Simulation summary

crystal & symmetry & system & method & result & lab value \\
\hline
Hg3SeTe2 & I-4m2 & - & DFT (r2SCAN) & formation enthalpy -0.20 eV per atom & - \\
ordered Ga0.75Al0.25N & No. 215 & neutral antisite aluminum on the gallium sublattice (Al_Ga), supercell size: 32 atoms & hybrid DFT (HSE06) & calculated max. energy gap near EF 3.731 eV; calculated highest occupied to lowest unoccupied eigenvalue gap 3.731 eV & Ga0.75Al0.25N (alloy, P63mc): band gap 3.95 eV (film, 106 nm, 300 K, spectroscopic ellipsometry) \\